Computed values

double perovskite LiLa$_2$MoO$_6$ was studied in DFT-HSE06, where its lattice constant a equals 5.590 Å, its lattice constant b equals 5.696 Å and its lattice constant c equals 9.655 Å. In experiments on it, a = 5.594, b = 5.692 Å (299.7 K, neutron powder diffraction, on the paper's own axes). Pd6Au4MgAl (Amm2) was studied in DFT-r2SCAN, where its volume equals 15.8 Å³ per atom. the orthorhombic LaPdZn$_2$Si(0 1 0) surface (Imm2) (thickness t = 8.6 Å) was studied in rev-vdW-DF2 (remark: doubtful: it includes the strain energy of another functional's geometry), where its surface energy equals 1.30 J/m². Substitutional Zn on the Al site (site 1 of 2) in tetragonal ordered In$_{0.25}$Ga$_{0.25}$Al$_{0.5}$N (I-4) (sublattice concentration 1/8) was studied in DFT-r2SCAN, where its lattice constant a equals 4.559 Å, its lattice constant c equals 9.166 Å, its mean distance from the doped site to its 4 nearest neighbours equals 2.010 Å and its change in volume per atom equals 0.956 %. Within r²SCAN+rVV10, the rhombohedral SrMgPd$_2$(11-20) surface (R-3m) (thickness t = 4.5 Å) is found to have a work function of 3.75 eV. The (110) surface of HfZr3CN3 (P4mm) (11.4 Å film) was studied in BEEF-vdW (remark: doubtful: it includes the strain energy of another functional's geometry), where its surface energy equals 1.55 J/m². tetragonal BaPd$_2$InAl (P4/nmm) was studied in PET-OMAD-S (machine-learned potential), where its volume equals 22.1 Å³ per atom. A 2D sheet of monoclinic ordered Hf$_{0.4}$Zr$_{0.4}$Ti$_{0.2}$Se$_2$ (Cm) (1L nanosheet) was studied in HSE06+D3, where its mean distance to the nearest neighbour equals 2.629 Å, its height between the outermost atoms equals 3.194 Å, its lattice constant a equals 3.726 Å and its lattice constant b equals 32.19 Å. Within DFT-PBEsol, the monoclinic Sn$_2$Te$_5$(0 1 0) surface (C2/m) (thickness t = 4.3 Å) is found to have an ionization energy of 4.95 eV. Within DFT-r2SCAN, a neutral Nb-on-Co antisite (next to 6 Co, 2 Nb, 2 Ni and 2 Ta) in tetragonal TaNbCo$_5$Ni (P4/mmm) (calculated in a cell of 32 atoms) is found to have a mean outward shift of the defect site's first shell of neighbours of 0.080 Å and a largest shift of a host atom of 0.149 Å. A neutral Al-on-Fe antisite in cubic BaFeAl$_3$ (Pm-3m) (calculated in a cell of 35 atoms) was studied in DFT-r2SCAN, where its mean outward shift of the defect site's first shell of neighbours equals 0.244 Å and its largest shift of a host atom equals 0.255 Å. The (0001) surface of PdAu12In6 (R-3) (8.0 Å film) was studied in DFT-HSE06, where its work function equals 4.55 eV.